Calculated properties

NaCl-type gallium mononitride; SevenNet-0 (machine-learned potential); formation energy per atom -0.10 eV/atom [measured: GaN (P63mc): formation enthalpy -160 kJ/mol]
ZrHf₄N₅ (No. 71); rev-vdW-DF2 (remark: doubtful: it includes the strain energy of another functional's geometry); formation energy per atom -2.05 eV/atom
Ni₃Cu₂Al₅ (No. 12); SevenNet-0 (machine-learned potential); formation energy per atom -0.47 eV/atom
Sn₄CuAu₃ (No. 12); PBE; formation energy per atom -0.15 eV/atom
pyrite-type palladium diselenide; r²SCAN (remark: doubtful: it includes the strain energy of another functional's geometry); formation energy per atom -0.29 eV/atom
InYN₂ (No. 123); PET-OMat-S (machine-learned potential); formation energy per atom -0.74 eV/atom
Al4As3P (P-43m); PBEsol (remark: doubtful: it includes the strain energy of another functional's geometry); formation energy per atom -0.47 eV/atom
ZnCu (No. 166); PBEsol; formation energy per atom -0.07 eV/atom [measured: ZnCu (Pm-3m): formation enthalpy -23.9 kJ/mol]
Al2PbGeI2 (P3m1), sheet, 1 layer; PBE+D3(BJ); formation energy per atom -0.18 eV/atom
GaAl₄InN₆ (No. 8); MACE-MPA-0 (machine-learned potential); formation energy per atom -1.03 eV/atom
Mo₂Nb₂SeS₅ (No. 6); PET-OMat-S (machine-learned potential); formation energy per atom -0.85 eV/atom
ZnAuP₃ (No. 12); vdW-DF-C09; formation energy per atom 0.03 eV/atom
MgMn6Sn6 (P6/mmm); PBEsol; formation energy per atom -0.04 eV/atom
InZnSiN3 (Cc); r2SCAN+rVV10 (remark: doubtful: it includes the strain energy of another functional's geometry); formation energy per atom -0.73 eV/atom
Cs2PbSnCl6 (P4/mmm); PBE; formation energy per atom -1.55 eV/atom
Cr₂Ag₆O₈BrCl (No. 99); PBE+D2 (remark: doubtful: it includes the strain energy of another functional's geometry); formation energy per atom -0.93 eV/atom